DFT results

crystal	space group	case	lab value	functional	remark	result
Sc4ZrRh	No. 123	-	-	TM	-	calculated band gap 0.00 eV
AgAuCd2Ga2Te6	No. 1	-	-	B3LYP	-	cell volume per atom 34.0 Å³/atom
Ni6BiSb	No. 65	-	-	N12-SX	-	calculated band gap 0.00 eV
Ba2Ag2CoO2Se2	I4/mmm	-	ordered moment 3.97 μB (for Co, 5 K, powder neutron diffraction)	r2SCAN+SOC	-	mean density of states in a window of roughly ±0.2 eV centred on E_F 0.231 states/eV per atom; largest on-site spin moment 2.458 Bohr magnetons; largest orbital moment magnitude on any atom 0.092 Bohr magnetons
YCuSnSe2S	Cc	-1.2% biaxial strain in the (100) plane	-	DFT (PBEsol)	-	softest optical mode frequency at q = 0 (negative if unstable) 33.92 cm⁻¹; ⟨ε_∞⟩ 12.21; directionally averaged long-wavelength refractive index 3.495
ordered ScSb0.2P0.8	No. 71	-	-	HSE06 hybrid DFT	-	mean density of states in a window of roughly ±0.2 eV centred on E_F 0.101 states/eV per atom
CsBaF3	R3c	-	-	DFT (PBEsol)	-	incompressibility 31 GPa
indium monophosphide (InP)	-	-	band gap 1.34 eV (zincblende, 300 K, direct)	r2SCAN+D3(BJ)	-	calculated band gap 1.10 eV
alpha-lithium iodate	-	-0.8% (0001) biaxial strain	unstrained LiIO3 (α, P63): thermal conductivity 1.27 W/(m K) (single crystal, in the basal plane), thermal conductivity 0.65 W/(m K) (single crystal, along c)	r2SCAN meta-GGA	-	softest optical mode frequency at q = 0 (negative if unstable) 101.7 cm⁻¹; orientation-averaged phonon thermal conductivity at 300 K 2.442 W/m-K; κ_lat ⊥ c at 300 K 2.360 W/m-K; lattice thermal conductivity κ_L along c at 300 K 2.607 W/m-K; κ_l,avg (300 K, no isotope scattering) 2.447 W/m-K
β-zirconium monosilicide	-	-	a = 3.752, b = 9.9, c = 3.749 Å (powder, Debye-Scherrer X-ray diffraction, on the paper's own axes); ZrSi (B27 orthorhombic, Pnma): density 5.56 g/cm³	r2SCAN meta-GGA	-	D_calc 5.623 g/cm³; average nearest-neighbour interatomic distance 2.591 angstrom; unit-cell edge length a 3.768 angstrom; unit cell dimension b 9.946 angstrom; unit-cell parameter c 3.761 angstrom; mean distance between the zirconium site and the 7 closest atoms 2.793 angstrom
Ba2TiSnSe6	No. 225	-	-	r2SCAN meta-GGA	-	softest optical mode frequency at q = 0 (negative if unstable) -91.00 cm⁻¹
PtZn2Al	No. 194	-	-	BEEF-vdW	-	mean density of states in a window of roughly ±0.2 eV centred on E_F 0.221 states/eV per atom
AlTiPt6	No. 123	-	-	EAM (force field)	without LO-TO splitting	highest phonon wavenumber at q = 0 (without LO–TO splitting) 269 cm⁻¹
CsRbBi2S4	C2	+3.6% shear strain between [100] and [010]	-	RS-DDH	-	calculated band gap 3.17 eV
FeGaSi	No. 216	-	-	DFT (PBEsol)	-	incompressibility 156 GPa
BaCaLa2Cu	No. 123	-	-	DFT (PBEsol)	-	mean density of states in a window of roughly ±0.2 eV centred on E_F 1.456 states/eV per atom; G_H 12.90 GPa; Young's modulus (Voigt–Reuss–Hill average) 33.45 GPa; elastic constant C11 46.92 GPa; elastic constant C12 28.15 GPa; elastic constant C13 11.64 GPa